Calculated properties

r²SCAN run on AsCr7Mg16N24 (Pm) finished: average volume per atom = 11.8 A^3/atom
r2SCAN+U run on thortveitite (Sc2Si2O7) (C2/m) finished: average volume per atom = 11.5 A^3/atom [experiment: volume = 11.47 Å³/atom (diffraction)]
HSE06 run on SiTeY2 (Cmcm) finished: average volume per atom = 25.1 A^3/atom
r2SCAN+rVV10 run on In-Sn-Bi compound InSnBi (Pnma) finished: average volume per atom = 29.1 A^3/atom
r2SCAN+U run on delafossite copper(I) chromite finished: average volume per atom = 10.9 A^3/atom [experiment: volume = 10.91 Å³/atom (diffraction)]
r2SCAN+rVV10 run on F48P16Pd3Sn (R3m) finished: average volume per atom = 17.2 A^3/atom
r2SCANh run on AgB3O5 (Pna21) finished: average volume per atom = 9.2 A^3/atom
r2SCAN+rVV10 run on CaGa2P2 (calcium gallium phosphide) (P63/mmc) finished: average volume per atom = 20.7 A^3/atom
r2SCAN+U run on Co2Mn3O8 (cobalt manganese oxide) (Pmn21) finished: average volume per atom = 10.1 A^3/atom [experiment: volume = 10.16 Å³/atom (diffraction)]
rev-vdW-DF2 run on tungstenite (tungsten(IV) sulfide) (P63/mmc) finished: average volume per atom = 18.0 A^3/atom [experiment: volume = 17.68 Å³/atom (diffraction)]
r²SCAN run on La2Y2O (P4/mmm) finished: average volume per atom = 26.2 A^3/atom
r²SCAN run on Ba2MgO3 (barium magnesium oxide) (C2/c) finished: average volume per atom = 17.7 A^3/atom
r²SCAN run on Ca2Zn2P3 (calcium zinc phosphide) (C2/m) finished: average volume per atom = 19.8 A^3/atom
HSE06 run on CuGeAsS (R3m) finished: average volume per atom = 20.3 A^3/atom
LDA run on gallium(III) antimonide finished: average volume per atom = 27.7 A^3/atom
r²SCAN run on Pd4Sn (Cmmm) finished: average volume per atom = 17.4 A^3/atom
r²SCAN run on VNi12Ge3 (Im-3m) finished: average volume per atom = 11.0 A^3/atom
r²SCAN run on Ca4CoO6 (calcium cobalt oxide) (R-3c) finished: average volume per atom = 12.0 A^3/atom
HSE06 run on AgAl8CuGa2S16 (I-4m2) finished: average volume per atom = 21.2 A^3/atom
r²SCAN run on YRuB2 (yttrium ruthenium boride) (Pnma) finished: average volume per atom = 12.4 A^3/atom
r²SCAN run on Ti-Nb-Bi compound Ti2NbBi (P4/mmm) finished: average volume per atom = 18.9 A^3/atom
r²SCAN run on Gd3YMo6O24 (gadolinium yttrium molybdenum oxide) (P1) finished: average volume per atom = 13.7 A^3/atom
HSE06 run on Mg4ZnSe5 (magnesium zinc selenide) (Cmc21) finished: average volume per atom = 25.7 A^3/atom
r²SCAN run on matlockite-type bismuth(III) oxybromide finished: average volume per atom = 21.9 A^3/atom [experiment: volume = 20.64 Å³/atom (diffraction)]
r2SCAN+rVV10 run on kesterite Cu2ZnSnSe4 (I-4) finished: average volume per atom = 22.8 A^3/atom [experiment: Cu2ZnSnSe4 (I-42m): volume = 22.93 Å³/atom (diffraction)]
r²SCAN run on Ti-Os compound Ti5Os (Cmmm) finished: average volume per atom = 16.3 A^3/atom
r2SCANh run on Cu12TaO4(PO4)3 (P3m1) finished: average volume per atom = 11.8 A^3/atom
r²SCAN run on Fe5CoGa6 (P2/m) finished: average volume per atom = 12.8 A^3/atom
r²SCAN run on YHf15N8 (yttrium hafnium nitride) (Imm2) finished: average volume per atom = 15.6 A^3/atom
r²SCAN run on AgClO2Sr2 (R-3m) finished: average volume per atom = 22.2 A^3/atom
r2SCAN+rVV10 run on Sr3HgO (strontium mercury oxide) (Pm-3m) finished: average volume per atom = 27.0 A^3/atom
r²SCAN run on Li3Mg4In (R-3m) finished: average volume per atom = 20.3 A^3/atom